DFT results

[DFT-PBEsol] Li2CuSbSe4 (I-42m): volume = 23.4 Å³ per atom
[DFT-r2SCAN] SnO (P6_3mc): volume = 21.7 Å³ per atom; vs lab value: SnO (P4/nmm): volume 18.13 Å³/atom (296 K, diffraction)